Calculated properties

HSE06 run on rhombohedral CdMgS2 [R-3m], neutral O_i, 28-atom host supercell finished: calculated largest gap near EF = 2.536 eV, calculated gap between the highest occupied and lowest unoccupied levels = 2.536 eV
HSE06 run on InAs [P3m1] finished: calculated largest gap near EF = 0.595 eV, calculated gap between the highest occupied and lowest unoccupied levels = 0.595 eV [experiment: InAs (phase not stated): band gap = 0.36 eV (typical value)]
PBE+D3(BJ) run on B3 ZnO finished: calculated largest gap near EF = 0.920 eV, calculated gap between the highest occupied and lowest unoccupied levels = 0.920 eV [experiment: band gap = 3.27 eV (zinc blende)]
BLYP run on rhombohedral ZnMgGe2O6 [R3], Cd_Mg, 1 in every 4 substituted finished: calculated largest gap near EF = 2.390 eV, calculated gap between the highest occupied and lowest unoccupied levels = 2.390 eV
HSE06 run on diamond-cubic Ge [Fd-3m] finished: calculated largest gap near EF = 0.257 eV, calculated gap between the highest occupied and lowest unoccupied levels = 0.257 eV
PBEsol run on tetragonal SnZnP2 [P-4m2] finished: calculated largest gap near EF = 0.390 eV, calculated gap between the highest occupied and lowest unoccupied levels = 0.390 eV [experiment: SnZnP2 (I-42d): band gap = 1.67 eV (295 K, band-to-band photoluminescence)]
HSE06@PBE run on α-Sr3P2O8 finished: calculated largest gap near EF = 7.446 eV, calculated gap between the highest occupied and lowest unoccupied levels = 7.446 eV
HSE06@PBE run on scheelite-type KO4I (remark: doubtful) finished: calculated largest gap near EF = 4.070 eV
HSE06@PBE run on Ge2Si3C5 [R3m], neutral C vacancy (site 2 of 5), 40-atom cell finished: calculated largest gap near EF = 1.065 eV, calculated gap between the highest occupied and lowest unoccupied levels = 1.065 eV
r²SCAN run on rhombohedral Mg2SSe [R3m], Sb_Mg (next to 3 S and 1 Se), 1 in every 14 substituted finished: calculated largest gap near EF = 1.042 eV, calculated gap between the highest occupied and lowest unoccupied levels = 0.883 eV
HSE06 run on monoclinic Ti2SrBaO6 [Pm] finished: calculated largest gap near EF = 3.355 eV, calculated gap between the highest occupied and lowest unoccupied levels = 3.355 eV [experiment: Ba0.5Sr0.5TiO3 (alloy, Pm-3m): optical gap = 3.05 eV (film, spin-coated at 5500 rpm on Si, annealed at 850 C, Tauc plot from reflectance)]
PBEsol run on Ge5Si3 [Cm], Al substituting for Si (site 3 of 3), 1 in 12 finished: calculated largest gap near EF = 0.399 eV, calculated gap between the highest occupied and lowest unoccupied levels = 0.000 eV